DFT results

formula, symmetry, system, functional, remark, result, experimental value
Hf3CrSe8, P-3m1, -, DFT (LDA), doubtful: it includes the strain energy of another functional's geometry, formation enthalpy -1.04 eV per atom, -
BiFeO4, "I4_1/a, tetragonal", at 6 GPa, TASK, -, largest single-site spin moment (m_max) 3.154 μ_B, -
AuCo4, "I4/m, tetragonal", magnetic ordering: ferromagnetic, DFT-HSE06, -, DOS within ~0.4 eV of EF 0.457 states/eV per atom; spin polarization near EF -56.27 %; largest single-site spin moment (m_max) 2.085 μ_B, -
Np2Te5, "P4_2/nmc, tetragonal", "+1.5% strain along [110], no Poisson relaxation", DFT-HSE06, -, calculated Eg 0.00 eV, -
PbZnKCs, "Ama2, orthorhombic", in the CsKCdPb lattice, DFT-PBEsol, -, G_VRH 4.02 GPa; VRH Young's modulus 10.57 GPa; Poisson's ratio (Voigt–Reuss–Hill average) 0.316; longitudinal wave speed cL in a polycrystal 1.841 km s⁻¹; polycrystalline transverse sound velocity 0.954 km s⁻¹, -
cadmium titanate, "I4/mcm, tetragonal", -, PET-OMAD-S (machine-learned potential), -, atomic volume 11.0 Å^3/atom, CdTiO3 (Pna21): volume = 11.03 Å³/atom (diffraction)
Hg2Cu9Ge, "P4/mmm, tetragonal", -, DFT-r2SCAN, -, elastic tensor component C44 67.93 GPa, -
IrRhZnAl, P42/mmc, -, DFT-PBEsol, -, calculated Eg 0.00 eV, -
ReW8, "I4/mmm, tetragonal", -, DFT-r2SCAN, -, wavenumber of the lowest-lying optical phonon at the Brillouin zone centre (negative if imaginary) 123.4 cm-1, -
NbTa4CrB6, "P2/m, monoclinic", -, DFT (LDA), doubtful: it includes the strain energy of another functional's geometry, formation enthalpy -0.49 eV per atom, -
Sn4C2TeSe, "P-6m2, hexagonal", -, DFT-r2SCAN, -, formation enthalpy 0.64 eV per atom, -
Sn4CdSe5, "I4/m, tetragonal", under biaxial strain of +1.5% in the (001) plane, DFT-PBEsol, -, atomic volume 26.2 Å^3/atom, -
SnZnS, "Cmcm, orthorhombic", at 1 GPa, DFT-HSE06, -, DOS within ~0.2 eV of EF 0.158 states/eV per atom, -
Zn3AuZr2, "R-3m, rhombohedral", -, PET-OMat-S (machine-learned potential), -, wavenumber of the lowest-lying optical phonon at the Brillouin zone centre (negative if imaginary) 54.22 cm-1, -
Ru5Rh3, "P2/m, monoclinic", at 6 GPa, MACE-MPA-0 (machine-learned potential), -, atomic volume 13.8 Å^3/atom, -
Ir3FeV2, "Cmmm, orthorhombic", -, r²SCAN+rVV10, doubtful: it includes the strain energy of another functional's geometry, formation enthalpy -0.47 eV per atom, -
Na6GeSO8, I41/amd, -, DFT-r2SCAN, -, calculated density 2.635 g/cc; ⟨dNN⟩ 1.853 Å; a 7.547 Å; c lattice constant 16.40 Å; mean distance between the Na site and its first-shell neighbors 2.316 Å, -
CrAu8, I4/mmm, -, DFT (LDA), -, net magnetic moment μ 0.48 μ_B/atom, -
boron monoselenide, "P-3m1, trigonal", -, r²SCAN+D3(BJ), -, calculated Eg 2.15 eV, -
CaRbSbI6, "P312, trigonal", -, PET-MAD-S 1.6 (machine-learned potential), -, elastic tensor component C44 3.73 GPa; Poisson's ratio (Voigt–Reuss–Hill average) 0.337; longitudinal wave speed cL in a polycrystal 1.717 km s⁻¹; polycrystalline transverse sound velocity 0.852 km s⁻¹; elastic-constant Debye temperature TD 77.50 K, -
TaIr3, I4/mmm, -, DFT-r2SCAN, -, atomic volume 14.9 Å^3/atom, TaIr3 (Pm-3m): volume = 14.70 Å³/atom (diffraction)
trizinc diantimonide, "P-3m1, trigonal", -, PET-OMAD-S (machine-learned potential), -, ΔE (vs. C2/m phase) 18.75 meV per atom, -
ordered Hf0.5Ti0.5Te2, "P-1, triclinic", -, DFT-r2SCAN, -, DOS within ~0.4 eV of EF 0.382 states/eV per atom, -
Ta2SiSeTe, P3m1, +1% uniaxial strain along [1-100], OFR2, -, DOS within ~0.2 eV of EF 0.275 states/eV per atom, -